Simulation summary

1. CaGe2P2 (space group R-3m): r2SCAN average volume per atom 21 A^3/atom
2. NaLiGeF6 (space group P312): r²SCANh average volume per atom 12 A^3/atom
3. Na3MnCl6 (sodium manganese chloride) (space group P21/c): r²SCAN+U average volume per atom 23 A^3/atom
4. BiCrO3 (space group R3c): r2SCAN average volume per atom 12 A^3/atom [measured: BiCrO3 (C2/c): volume = 11.78 Å³/atom (7 K, diffraction)]
5. GeSi2O6 (space group C2): r2SCAN average volume per atom 13 A^3/atom
6. Ba(ClO4)Cl (space group Pmn21): r2SCAN average volume per atom 17 A^3/atom
7. NaLuMnSc2F12 (space group P3): r2SCAN average volume per atom 11 A^3/atom
8. MnFe2Se4 (manganese iron selenide) (space group I-42m): r2SCAN average volume per atom 24 A^3/atom
9. Mg2ZnMn3O8 (magnesium zinc manganese oxide) (space group C2/m): r2SCAN average volume per atom 11 A^3/atom
10. double perovskite Sr2CoTeO6: r²SCAN+U average volume per atom 13 A^3/atom
11. CaAl2O4 (calcium aluminum oxide) (space group P21/m): r2SCAN average volume per atom 10 A^3/atom [measured: CaAl2O4 (P21/c): volume = 12.73 Å³/atom (diffraction)]
12. CsAu3Se2 (cesium gold selenide) (space group P-3m1): HSEsol average volume per atom 31 A^3/atom [measured: volume = 29.64 Å³/atom (diffraction)]
13. CrO2H (space group Pa-3): r²SCAN+rVV10 average volume per atom 7 A^3/atom [measured: CrO2H (Pmn21): volume = 7.70 Å³/atom (diffraction)]
14. alpha-TiNI (space group Pmmn): r2SCAN average volume per atom 22 A^3/atom [measured: volume = 20.68 Å³/atom (diffraction)]
15. SrZnSn (space group P-6m2): r2SCAN average volume per atom 29 A^3/atom
16. La3Sn2Si (lanthanum tin silicide) (space group Cmcm): r2SCAN average volume per atom 30 A^3/atom